Calculated properties

Calculations on Ni$_2$PdCo in I$\bar{4}$m2, #119 with EAM (force field) yield a single-crystal elastic constant C44 of 86.38 GPa, a Voigt-Reuss-Hill Poisson ratio ν$_{VRH}$ of 0.341, a longitudinal acoustic velocity (polycrystalline average) of 4.937 km s⁻¹, a shear sound speed (polycrystalline) of 2.423 km s⁻¹ and a Debye temperature from elastic constants of 352.8 K.
With r2SCAN meta-GGA, we obtain for $\mathrm{Ti_{Cu}}^{×}$ in Al$_2$Cu$_2$Co$_2$TiHf in P$\bar{4}$m2, #115 (periodic cell with 32 atoms) a density of electronic states g(E) within roughly 0.4 eV on either side of the Fermi level of 0.673 states/eV per atom.
With HSE06 hybrid DFT, we obtain for a neutral H interstitial in YRuPdSi2 in I-4m2 (25-atom cell) a density of electronic states g(E) within roughly 0.4 eV on either side of the Fermi level of 0.298 states/eV per atom.
With HSE06 hybrid DFT, we obtain for the (100) surface of LiNbWO6 in P-421m (4.7 Å film) a computed smallest direct gap of 5.180 eV.
Calculations on the (010) surface of Sc6Sb5Se in C2/m (18.3 Å film) with r2SCAN+D3(BJ)-ATM yield a computed bandgap of 0.00 eV.
With r2SCAN meta-GGA, we obtain for $\mathrm{V_{Ag}}^{×}$ in CuAgS in Cmcm, #63 (periodic cell with 24 atoms) a computed largest energy gap near the Fermi level of 0.479 eV and a computed E$_{LUMO}$ − E$_{HOMO}$ of 0.000 eV. In the lab, undoped CuAgS (room-temperature orthorhombic (beta), Cmc21) shows a band gap of 0.9 eV (optical diffuse reflectance).
Calculations on a (11$\bar{2}$0)-oriented surface of Y$_3$C in R$\bar{3}$m, #166 (5.3 Å slab) with optB88-vdW yield an electron work function of 3.08 eV.
Calculations on a (010)-oriented surface of SnZrCa$_2$S$_6$ in P2$_1$/c, #14 (3.5 Å slab) with PET-OMAD-S (machine-learned potential) yield a specific surface energy of 0.73 J/m^2.